Simulation summary

Formula  Space group  Case  Theory  Remark  Highest phonon wavenumber at q = 0 (without LO–TO splitting) [cm-1]  experiment
tetragonal SnAg2MgSe4  I-42m  -  PET-OMAD-S (machine-learned potential)  without LO-TO splitting  275  -
tetragonal Sc2Sr3O5Te  P4/mmm  -  r²SCAN+D3(BJ)-ATM  without LO-TO splitting  755  -
hexagonal NbO  P-6m2  -  GGA-PBEsol  without LO-TO splitting  381  -
hexagonal Ti5In  P-6m2  under 10 GPa pressure  MACE-MPA-0 (machine-learned potential)  without LO-TO splitting  245  -
orthorhombic Al4CdRhY2  Amm2  -  GGA-PBEsol  without LO-TO splitting  386  -
orthorhombic AlZr2Si2  Immm  -  MACE-MPA-0 (machine-learned potential)  without LO-TO splitting  394  -
tetragonal ordered MgS0.5Te0.5  I-42d  under 3 GPa pressure  r²SCAN  without LO-TO splitting  369  -
tetragonal InAlK2Te4  I-42m  -  DFT-LDA  without LO-TO splitting  300  -
GaAlBAs3  P3m1  -  SOGGA11  without LO-TO splitting  620  -
cubic InYLiCa  F-43m  -  r²SCAN  without LO-TO splitting  269  -
orthorhombic Al5CuTi2  Cmmm  -  PET-MAD-S 1.6 (machine-learned potential)  without LO-TO splitting  394  -
LiLuC2O6  R-3  +2.4% uniaxial strain along [0001], other dimensions held  r²SCAN  without LO-TO splitting  1442  -
TiTa2Al2  P4/mbm  -  HSE  without LO-TO splitting  482  -
tetragonal AuAgTi4Zr6  I4/mmm  -  r²SCAN  without LO-TO splitting  227  -
orthorhombic InTeS  Cmcm  under 4.5 GPa pressure  MACE-MPA-0 (machine-learned potential)  without LO-TO splitting  257  -
HgCd3Te4  Amm2  -  r²SCAN  without LO-TO splitting  143  -
trigonal MoVSi2C4  P3m1  under 4 GPa pressure  HSE  without LO-TO splitting  838  -
monoclinic ZnCd3S3Te  Pm  ε_biax = +1% in the (010) plane  HSE  without LO-TO splitting  289  -
rhombohedral TaAgCl6  R-3  -  GGA-PBEsol  without LO-TO splitting  372  -
tetragonal NaAg2AsSe4  I-4  -  r²SCAN  without LO-TO splitting  267  -
hexagonal WSSe  P-6m2  sheared by +1.2% between the [1-100] and [0001] axes  GFN1-xTB (tight binding)  doubtful: it relaxed to a cell whose proportions differ from the given one's by over 8%; without LO-TO splitting  439  WSSe (Janus 2H-type monolayer, P3m1): highest zone-centre phonon = 420 cm⁻¹ (monolayer, 298 K, Raman)
zinc-blende BeS  -  +2% [001] uniaxial strain  GGA-PBEsol  without LO-TO splitting  571  -
cubic CoMn2Ge  F-43m  -1.5% [001] uniaxial strain  CHGNet 0.3.0 (machine-learned potential)  without LO-TO splitting  148  -
KNaTeBr6  P312  -  DFT-LDA  without LO-TO splitting  210  -
Hf2Cr3Pt  R-3m  -  HSE  without LO-TO splitting  313  -
orthorhombic Ga5PN3Sb  Imm2  -  PET-OMat-S (machine-learned potential)  doubtful: it relaxed to a cell whose proportions differ from the given one's by over 8%; without LO-TO splitting  535  -
orthorhombic CuRh2Y2  Immm  -  HSEsol  without LO-TO splitting  228  -
Au2O3  Fdd2  -  GGA-PBEsol  without LO-TO splitting  613  -
rhombohedral Al2CaB2O7  R32  under 2 GPa pressure  r²SCAN  without LO-TO splitting  1302  -
rhombohedral LiGdO2  R-3m  -  r²SCAN  without LO-TO splitting  791  -
Zr2MoC  P-6m2  -  SevenNet-0 (machine-learned potential)  without LO-TO splitting  519  -
LiSr2AgO4  P4/mmm  +3% uniaxial strain along [001], other dimensions held  HSE  without LO-TO splitting  603  -